Computed values

Within r2SCAN meta-GGA, InAlF6 [R-3] is found to have an average volume per atom of 12.5 A^3/atom. tetragonal U₂RuN₂ [I4/mmm] was studied in r2SCAN meta-GGA, where its average volume per atom equals 14.7 A^3/atom. Zr2AsO2 [P63/mmc] was studied in GGA-PBE, where its average volume per atom equals 15.1 A^3/atom. Within r2SCAN meta-GGA, orthorhombic Eu₂Al₃Sn₃ [Pmmm] is found to have an average volume per atom of 23.4 A^3/atom. Within r2SCAN+rVV10, monoclinic Ga₂Ti₇O₆ [C2/m] is found to have an average volume per atom of 11.7 A^3/atom. monoclinic Li₃ZnScS₄ [Pm] was studied in GGA-PBEsol, where its average volume per atom equals 17.7 A^3/atom. Within r2SCAN+U, tetragonal Cs₇Cr₂F₁₁ [I4/mmm] is found to have an average volume per atom of 22.1 A^3/atom. Ti2TaO6 [C2/m] was studied in r2SCAN+U, where its average volume per atom equals 10.7 A^3/atom. monoclinic Mg₂MnO₃ [P2/c] was studied in r2SCAN+U, where its average volume per atom equals 9.9 A^3/atom. As measured, OsSi (P213) has a volume of 13.22 Å³/atom (diffraction). FeSi-type OsSi was studied in r2SCAN meta-GGA, where its average volume per atom equals 13.5 A^3/atom. Within r2SCANh, monoclinic AgAl₃S₅ [Cm] is found to have an average volume per atom of 21.7 A^3/atom. triclinic Hg₂B₆O₁₁ [P1] was studied in GGA-PBE, where its average volume per atom equals 36.6 A^3/atom.